Computed values

Formula & Space group & Case & expt. & Functional & Remark & Result \\
\hline
stishovite (SiO2) & P4_2/mnm & (100) surface, 19.0 Å film & bulk SiO2 (P42/mnm): optical gap 8.75 eV (single crystal, 290 K, optical absorption threshold) & HSE06@PBE & - & calculated band gap 6.39 eV \\
Sc4SeTe2S3 & - & isolated sheet & - & DFT (LDA) & doubtful: it includes the strain energy of another functional's geometry & formation energy -1.54 eV/atom \\